{"compound": "ordered Si₀.₅Ge₀.₅", "space_group": "Pmma, No. 51", "system": "(010) in-plane biaxial strain of +1%", "method": "DFT-LDA", "mean atomic volume [Å³ per atom]": 21}
{"compound": "LuTa3O9", "space_group": "P21/m", "system": "-0.75% biaxial strain in the (100) plane", "method": "PET-OMAD-S (machine-learned potential)", "mean atomic volume [Å³ per atom]": 12}
{"compound": "ordered AlTe₀.₅Se₀.₅", "space_group": "P6̄m2, No. 187", "method": "r²SCAN+D3(BJ)", "mean atomic volume [Å³ per atom]": 28}
{"compound": "ordered In₀.₅Ga₀.₅AlO₃", "space_group": "Cm, No. 8", "system": "(001) in-plane biaxial strain of -1%", "method": "DFT-LDA", "mean atomic volume [Å³ per atom]": 10}
{"compound": "MgZnO2", "space_group": "P3m1", "method": "MACE-MPA-0 (machine-learned potential)", "mean atomic volume [Å³ per atom]": 12}
{"compound": "NbBiI", "space_group": "P3m1, No. 156", "method": "PBE+D3(BJ)", "mean atomic volume [Å³ per atom]": 27}
{"compound": "CdS", "space_group": "P63mc", "method": "DFT (PBEsol)", "mean atomic volume [Å³ per atom]": 25, "expt.": "CdS (F-43m): volume = 24.81 Å³/atom (diffraction)"}
{"compound": "Ag6AsPS6", "space_group": "R3", "system": "+1.2% uniaxial strain along [0001]", "method": "DFT (PBEsol)", "mean atomic volume [Å³ per atom]": 20}
{"compound": "TiWAl₆", "space_group": "P4/mmm, No. 123", "method": "EAM (force field)", "remark": "doubtful: it relaxed to a cell whose proportions differ from the given one's by over 8%", "mean atomic volume [Å³ per atom]": 17}
{"compound": "NaScZn₄As₄", "space_group": "P2/m, No. 10", "method": "PET-OMat-S (machine-learned potential)", "mean atomic volume [Å³ per atom]": 20}
{"compound": "Cu₂ZnO₄", "space_group": "I4₁/a, No. 88", "method": "MACE-MPA-0 (machine-learned potential)", "mean atomic volume [Å³ per atom]": 11}
{"compound": "rutile NbO2", "space_group": "P42/mnm", "method": "MACE-MPA-0 (machine-learned potential)", "mean atomic volume [Å³ per atom]": 12, "expt.": "NbO2 (I41/a): volume = 11.59 Å³/atom (diffraction)"}
{"compound": "B₃N₂As", "space_group": "C2/m, No. 12", "method": "rev-vdW-DF2", "mean atomic volume [Å³ per atom]": 10}
{"compound": "MgZn5O6", "space_group": "P3m1", "system": "+1% uniaxial strain along [1-100]", "method": "PET-MAD-S 1.6 (machine-learned potential)", "mean atomic volume [Å³ per atom]": 12}
{"compound": "B2 VMn", "system": "(001) in-plane biaxial strain of -3%", "method": "DFT (PBE)", "mean atomic volume [Å³ per atom]": 11, "expt.": "unstrained VMn (Pm-3m): volume = 12.19 Å³/atom (diffraction)"}
{"compound": "ordered W₀.₇₅Mo₀.₂₅O₃", "space_group": "Pmm2, No. 25", "system": "uniaxial strain ε = +3% along [010]", "method": "DFT (PBEsol)", "mean atomic volume [Å³ per atom]": 14}
{"compound": "AlGa3P4", "space_group": "P-43m", "method": "DFT-LDA", "mean atomic volume [Å³ per atom]": 20}
{"compound": "ScInGa₂O₆", "space_group": "P3̄m1, No. 164", "system": "(0001) in-plane biaxial strain of +1%", "method": "DFT (PBEsol)", "mean atomic volume [Å³ per atom]": 11}
{"compound": "AgAlZr2O6", "space_group": "Pmm2", "system": "at 5 GPa", "method": "DFT (PBEsol)", "mean atomic volume [Å³ per atom]": 13}
{"compound": "ordered Cd₀.₂Hg₀.₈S", "space_group": "R3m, No. 160", "method": "PET-MAD-S 1.6+D3(BJ) (machine-learned potential)", "mean atomic volume [Å³ per atom]": 26}
{"compound": "GeSi₂O₆", "space_group": "C222, No. 21", "system": "(100) in-plane biaxial strain of +2%", "method": "rigid-ion Morse (force field)", "mean atomic volume [Å³ per atom]": 15}
{"compound": "CrCuSeTe", "space_group": "P3m1", "system": "+1.6% uniaxial strain along [0001]", "method": "DFT (PBEsol)", "mean atomic volume [Å³ per atom]": 19}
{"compound": "ordered SnS₀.₅Se₀.₅", "space_group": "R3̄m, No. 166", "system": "pressure: 2 GPa", "method": "DFT-LDA", "mean atomic volume [Å³ per atom]": 24}
{"compound": "Mg₂AsTe₂", "space_group": "P6₃/mmc, No. 194", "system": "pressure: 1.5 GPa", "method": "PET-MAD-S 1.6 (machine-learned potential)", "remark": "doubtful: it relaxed to a cell whose proportions differ from the given one's by over 8%", "mean atomic volume [Å³ per atom]": 25}